Calculated properties

We ran DFT-r2SCAN on Rb4ThO4 (C2/m) and found that its net magnetization is 0.00 μB/atom. When C15 Be₂Ta (no spin) is calculated with DFT-r2SCAN, the mean atomic volume is 11.5 Å³ per atom. When tetragonal Sr₃Ga₂O₆ (strontium gallium oxide) (I4/mmm) (pH: 7) is calculated with a Pourbaix diagram (r2SCAN, with tabulated energies of ions and oxides), the energy above the Pourbaix hull at pH = 7 and E = 1.23 V is 0.47 eV/atom, the fraction of atoms, not counting oxygen and hydrogen, that pass into solution or the gas phase at pH 7 and a potential of 1.23 V is 60 % and the PBR based on oxygen-containing solid products (pH 7, 1.23 V) is 0.4. We ran r2SCAN+rVV10 on tetragonal Cu₂BeSnTe₄ (copper beryllium tin telluride) (I4̄2m) and found that its G is 27 GPa and its tensile modulus is 69 GPa. We ran RPBE on a (201)-oriented surface of orthorhombic triiron nitride (C222₁) and found that its H adsorption energy (RPBE) is -0.54 eV, its S adsorption energy (RPBE) is -1.99 eV and its DFT-RPBE ΔΔE_ads(H − S) is 1.45 eV. When orthorhombic La₃Pd₄Zn₄ intermetallic (Immm) is calculated with DFT-r2SCAN, the G is 19 GPa and the tensile modulus is 54 GPa. When a (100)-oriented surface of chalcopyrite-type LiPN₂ is calculated with DFT-r2SCAN, the surface energy γ is 2.34 J/m^2. We ran the study of doping limits (r2SCAN+rVV10, against HSE06's band edges) on monoclinic InGaSnO₅ (indium gallium tin oxide) (P2/m) and found that its E_CBM − E_pin for n-type doping is -0.18 eV, its E_pin(p-type) − E_VBM is 2.35 eV and its lower of the n-type and p-type doping limits is -0.18 eV. We ran DFT-r2SCAN on a (011̄8)-oriented surface of rhombohedral Li₂Mg₂Cu intermetallic (R3̄m) and found that its work function φ is 3.35 eV. When trigonal Ca₅Ta₄O₁₅ (calcium tantalum oxide) (P3̄c1) is calculated with DFT-r2SCAN, the mass density is 6.39 g/cm^3, the E_hull (compound itself excluded from the hull) is 59 meV per atom and the cohesion energy is 6.81 eV/atom. We ran DFT-r2SCAN on tetragonal Nb₄N₅ (niobium nitride) (I4/m) and found that its E_form is -1.23 eV/atom. When monoclinic TaBiBa₂O₆ is calculated with a symmetry test for polarity (on r2SCAN's structure), the ideal polarisation reversal field is 0 MV/cm. When orthorhombic Dy₃Co₆Sn₅ intermetallic (Immm) is calculated with r2SCAN+rVV10, the mean atomic volume is 18.2 Å³ per atom. We ran DFT-r2SCAN on tetragonal CeCu₂Sn₂ intermetallic (P4/nmm) and found that its mean atomic volume is 21.1 Å³ per atom. When cubic lithium hexafluorosilicate (Fm3̄m) is calculated with PBE0, the E_form is -3.07 eV/atom. In the lab, Li2SiF6 (P321) shows a formation enthalpy of -688.9 kcal/mol (298 K). We ran DFT-r2SCAN on monoclinic Zr₁₅RuSi₁₆ (zirconium ruthenium silicide) (C2) and found that its net magnetization is 0.00 μB/atom.